WC gives PtIn2 (Fm-3m) a density of states within about 0.2 eV of the Fermi energy of 0.388 states/eV per atom and a Fermi velocity averaged over the Fermi surface of 11.17 10⁵ m/s.

MS2 predicts that fluorite-type platinum dialuminide (-1% biaxial strain in the (001) plane) has a density of states within about 0.2 eV of the Fermi energy of 0.385 states/eV per atom and a Fermi velocity averaged over the Fermi surface of 10.04 10⁵ m/s.

PBEsol gives Fe₂Co (R32) (-1.5% biaxial strain in the (0001) plane) a density of states within about 0.2 eV of the Fermi energy of 1.386 states/eV per atom and a direction-averaged in-plane stress σip (positive for tension) of -11.03 GPa.

vdW-DF-cx predicts that AlB2-type yttrium disilicide has a density of states within about 0.2 eV of the Fermi energy of 0.611 states/eV per atom and a Fermi velocity averaged over the Fermi surface of 6.698 10⁵ m/s.

LDA predicts that ZrNbN2 (P-6m2) (+3.6% uniaxial strain along [11-20]) has a density of states within about 0.2 eV of the Fermi energy of 0.431 states/eV per atom and a Fermi velocity averaged over the Fermi surface of 4.156 10⁵ m/s.

WC predicts that TaAl (P4/mmm) (on the lattice of VAl) has a density of states within about 0.2 eV of the Fermi energy of 0.324 states/eV per atom.

revPBE gives erbium monosulfide (Fm-3m) (remark: not the ground state) a density of states within about 0.2 eV of the Fermi energy of 3.681 states/eV per atom, a Fermi velocity averaged over the Fermi surface of 0.561 10⁵ m/s, a DOS spin polarization near EF of -93.52 % and a max. atomic spin moment ms of 2.364 μB.

LDA gives MoNi (P4/mmm) a density of states within about 0.2 eV of the Fermi energy of 1.070 states/eV per atom and a Fermi velocity averaged over the Fermi surface of 3.935 10⁵ m/s.

optB88-vdW predicts that B2 iron rhodium (Pm-3m) has a density of states within about 0.2 eV of the Fermi energy of 1.117 states/eV per atom, a Fermi velocity averaged over the Fermi surface of 2.873 10⁵ m/s, a DOS spin polarization near EF of -75.77 %, a GH of 72.88 GPa, a modulus of elasticity (Hill average) of 195.3 GPa and a single-crystal elastic constant C11 of 260.4 GPa. When FeRh (Pm-3m) is measured, the Young's modulus is 170 GPa (measured Young's modulus).

r2SCAN predicts that TaRhCo2 (P4/mmm) has a density of states within about 0.2 eV of the Fermi energy of 0.650 states/eV per atom and a Fermi velocity averaged over the Fermi surface of 3.559 10⁵ m/s.

LAK gives ordered Hf₀.₂₅Ti₀.₇₅Si (Pmmm) (+4.5% biaxial strain in the (010) plane) (remark: doubtful: the k-mesh, or the interpolation on it, may be too coarse) a density of states within about 0.2 eV of the Fermi energy of 0.455 states/eV per atom.

WC gives BAlAsSb (Pmm2) (remark: doubtful) a density of states within about 0.2 eV of the Fermi energy of 0.073 states/eV per atom.